Calculated properties

Crystal, Space group, System, lab value, Method, Volume [Å³/atom]
half-Heusler TiCoAs, "F4̄3m, no. 216", 4 GPa, -, r2SCAN meta-GGA, 14.1
Na₂PtSe₂, "Cmc2₁, no. 36", +1.2% axial strain in the [010] direction, -, DFT-LDA, 21.2
PdPt₅Ag₂, "P2/m, no. 10", -, -, DFT (PBEsol), 15.2
Mg₂Zn₆S₅Se₃, "P3m1, no. 156", -, -, DFT (PBEsol), 21.2
WIn₂AsO₈, "Cmmm, no. 65", -, -, vdW-DF-C09, 12.2
ThOHF, "R3̄m, no. 166", -, -, rVV10, 13.2
Zr₈In, "I4/mmm, no. 139", -, -, PET-OMat-S (machine-learned potential), 23.0
B8 AlAs, -, under biaxial strain of +2.4% in the (0001) plane, unstrained AlAs (F-43m): volume = 22.67 Å³/atom (diffraction), PET-MAD-S 1.6 (machine-learned potential), 18.8
zinc-blende ZnSe, -, -, volume = 22.76 Å³/atom (diffraction), PET-OMat-S (machine-learned potential), 23.6
Cd₂Hg₃S₃Se₂, "Imm2, no. 44", under biaxial strain of +1.2% in the (001) plane, -, DFT (PBEsol), 26.6
ScSb₃Se₄TeS, "Pm, no. 6", -, -, rVV10, 27.9
Y2SiGeO7, P21/m, -, -, r²SCAN+D3(BJ)-ATM, 13.1